{"compound": "ordered Sn1.5Ge0.5C", "space_group": "I-4m2", "system": "uniaxial [110] strain of +2%, laterally clamped", "method": "DFT-PBEsol", "calculated band gap [eV]": 0.00}
{"compound": "Na2MgSe2", "space_group": "Ibam", "method": "PBE0", "calculated band gap [eV]": 3.80}
{"compound": "AlGa2ScO6", "space_group": "R3", "system": "R3 ordering, 23% unlike pairs", "method": "DFT-PBE", "calculated band gap [eV]": 3.64}
{"compound": "Mg2Li2CO", "space_group": "R3m", "system": "at 1.5 gigapascals", "method": "DFT-r2SCAN", "calculated band gap [eV]": 0.00}
{"compound": "4H-silicon carbide", "system": "(0001) biaxial strain, ε = +2.4%", "experimental value": "unstrained SiC (4H, P63mc): band gap = 3.23 eV (indirect)", "method": "DFT-PBE", "calculated band gap [eV]": 2.08}
{"compound": "ordered Cd2Ge0.5Si0.5O4", "space_group": "I-4", "method": "HSE03", "calculated band gap [eV]": 2.76}
{"compound": "ordered GaTe0.5Se0.5", "space_group": "P-6m2", "system": "at 2 gigapascals", "experimental value": "GaTe0.5Se0.5 (alloy, monoclinic, C2/m): band gap = 1.8 eV (nanostructure, photoluminescence)", "method": "HSE06@PBE", "calculated band gap [eV]": 0.74}
{"compound": "wurtzite aluminum antimonide", "space_group": "P63mc", "system": "strained +1.5% in shear between [11-20] and [0001]", "experimental value": "unstrained AlSb (phase not stated): band gap = 1.6 eV (indirect, approximate absorption edge, optical absorption)", "method": "DFT-PBEsol", "calculated band gap [eV]": 0.95}